First-principles data

1. HfSn2Se6 in P-3m1, no. 164: rVV10 (remark: without LO-TO splitting) highest zone-center phonon frequency 238 cm⁻¹
2. strontium hexafluorogermanate in Fm-3m, no. 225: PBEsol (remark: doubtful: two programs disagree under PBEsol) hole mass (harmonic mean over directions) 6.215 m_e
3. CaClI in C2/m, no. 12, uniaxially strained by -3% along [001]: HISS computed smallest direct gap 5.840 eV
4. PdNiGe in P4/nmm, no. 129: BEEF-vdW density of states within about 0.2 eV of the Fermi level 0.193 states/eV per atom
5. NbRhNi2 in P4/mmm, no. 123: PBEsol elastic constant C13 180.0 GPa, elastic constant C33 358.5 GPa, elastic constant C44 149.5 GPa, Drude plasma energy (mean over directions) 2.943 eV, Drude plasma energy (in the basal plane) 2.967 eV, Drude plasma energy (along c) 2.894 eV
6. BeZn5Te6 in P3m1, no. 156: LDA (remark: doubtful: it includes the strain energy of another functional's geometry) formation energy -0.36 eV per atom
7. ScSbNi2O6 in R3, -1.5% biaxial strain in the (11-20) plane: r²SCAN (remark: not the ground state) volume 10.6 Å³ per atom
8. SrAlGaB2O7 in R3, no. 146: PBEsol highest zone-centre vibration of the computed cell 1269 cm⁻¹
9. CaHe2TiF6 in Fm-3m, no. 225: HSE06+BSE binding energy of the lowest direct exciton 3.688 eV, energy of the lowest bright exciton 4.673 eV, refractive index at 589 nm with excitons 1.565
10. barium fluorogermanate in Fm-3m, no. 225: revTPSS volume 21.2 Å³ per atom [measured: BaGeF6 (R-3m): volume = 13.63 Å³/atom (diffraction)]
11. NaGeO6I in P312, no. 149, under biaxial strain of -1% in the (0001) plane: sX-LDA computed smallest direct gap 5.746 eV, energy relative to the unstrained cell 3.059 meV/atom, mean in-plane stress, positive in tension -4.054 GPa
12. SrHfN2 in P4/nmm, no. 129, cell parameters taken from BaHfN2: PBEsol computed smallest direct gap 1.439 eV